Calculated properties

At the r2SCAN meta-GGA level, hcp La shows a density of states N(E) averaged over approximately EF ± 0.2 eV of 1.816 states/eV per atom and a Fermi-surface average of vF of 3.125 10⁵ m/s.
At the MACE-MPA-0 (machine-learned potential) level, monoclinic Hf2TiVN4 [P2/m] (-0.8% biaxial strain parallel to (001)) shows a V/N of 10 Å³/atom.
At the GGA-PBEsol level, rhombohedral Ge7Si3 [R3m] shows an E_f of 0.0 eV per atom.
According to PET-OMat-S (machine-learned potential), monoclinic TiVO4 [Pc] (-0.75% uniaxial deformation along [010]) has an elastic strain energy of 0.276 meV atom⁻¹ and a tension-positive uniaxial stress of -1.147 GPa.
At the DFT-LDA level, tetragonal InPS4 [I-4] (+1.5% biaxial strain in (100), no Poisson relaxation) shows a calculated band gap of 2.2 eV. Experimentally, unstrained InPS4 (I-4) has a band gap of 3.44 eV.
At the GGA-PBEsol level, rhombohedral LiScS2 [R-3m] (-1% biaxial strain parallel to (0001)) shows an a of 3.610 Å, a lattice parameter c of 18.09 Å, a mass density of 2.832 g/cm³, an average nearest-neighbor distance of 2.560 Å, a shortest Li–neighbor distance in the first coordination shell of 2.597 Å and a longest Li–X distance (X = first-shell neighbor) of 2.597 Å. When unstrained LiScS2 (R-3m) is measured, a = 3.687 Å (powder diffraction).
According to HSEsol, tetragonal Sr2MnFeO6 [P4/mmm] (+1.6% biaxial strain parallel to (100)) has a largest local magnetic moment (spin contribution) of 3.604 μ_B.
At the GGA-PBEsol level, rhombohedral Sc3InN4 [R-3m] shows a conduction-band effective mass of 0.42 m0.
At the PET-OMAD-S (machine-learned potential) level, rhombohedral Zn5S3Se2 [R3m] shows a V/N of 20 Å³/atom.
According to PBE+U, tetragonal CuNiVF6 [P42nm] has a V/N of 12 Å³/atom.
At the PET-MAD-S 1.6 (machine-learned potential) level, trigonal Pt2NiCuAl5 [P3m1] (-0.75% uniaxial deformation along [0001]) shows a V/N of 16 Å³/atom.
According to r2SCAN meta-GGA, hexagonal Hf5CuSn3 [P63/mcm] has a density of states N(E) averaged over approximately EF ± 0.4 eV of 0.674 states/eV per atom.
According to PBE+D3, tetragonal NaLaAsI [P4/mmm] has a K0 of 44 GPa.
According to r²SCAN+rVV10, PdSeS [P21/c] (-0.5% uniaxial strain along [001]) (remark: without LO-TO splitting) has a maximum zone-center phonon frequency (no LO-TO splitting) of 445 cm-1.
According to PBE+D3, trigonal CdZnTe2 [P3m1] has a calculated band gap of 0.6 eV.
According to PBE+U, orthorhombic AgAuCrO4 [Pnma] has a V/N of 17 Å³/atom.